| formula | symmetry | method | ΔEf [eV atom⁻¹] | lab value |
|---|---|---|---|---|
| ScNi | Pm-3m | HSE06 hybrid DFT | -0.47 | formation enthalpy -89.3 kJ/mol (give or take 0.024, by direct synthesis calorimetry) |
| MnP-type PtGe | - | HSEsol | -0.60 | formation enthalpy -90.79 kJ/mol (direct synthesis calorimetry) |
| BaSO4 | Pnma | LAK | -2.48 | formation enthalpy -1465 kJ/mol (barite, 298 K) |
| Bi2Ga4O9 | Pbam | BLYP | -1.64 | - |
| MnAl2O4 spinel | - | B3LYP | -3.03 | formation enthalpy -501.4 kcal/mol (spinel, 298 K) |
| LaNiO2 | P4/mmm | rVV10 | -2.35 | - |
| B33 ZrNi | Cmcm | BEEF-vdW, with its ensemble's spread | -0.47 | formation enthalpy -101 kJ/mol (give or take 0.016, by direct synthesis calorimetry) |
| LiSrBO3 | #14 | HSE06+D3 | -2.83 | - |